Calculated properties

ordered Cd0.5Zn0.5Te (space group I-42d, #122); r2SCAN+rVV10; κL along a at room temperature (BTE, r2SCAN): 5.50 W/(m K); r2SCAN lattice thermal conductivity κL in the b direction at room temperature from the phonon Boltzmann equation: 5.50 W/(m K); κL,c(300 K) from DFT (r2SCAN) + phonon BTE: 5.07 W/(m K); phonon MFP at 50% of cumulative κL at room temperature from the Boltzmann transport equation with r2SCAN: 171.3 nm; direction-averaged phonon thermal conductivity of the isotopically pure crystal at room temperature from the Boltzmann transport equation with r2SCAN: 5.43 W/(m K); 4-phonon to total scattering rate ratio for heat-carrying modes (phonon BTE, r2SCAN, 300 K): 21.4 % [experiment: Cd0.5Zn0.5Te (alloy, F-43m): thermal conductivity = 2.473 W/(m K) (295 K, photopyroelectric diffusivity and effusivity)]
Li2BaMnV2O8 (space group P-3, #147), (0001) facet; r2SCAN+U (remark: may be polar); surface energy γ: 1.84 J/m2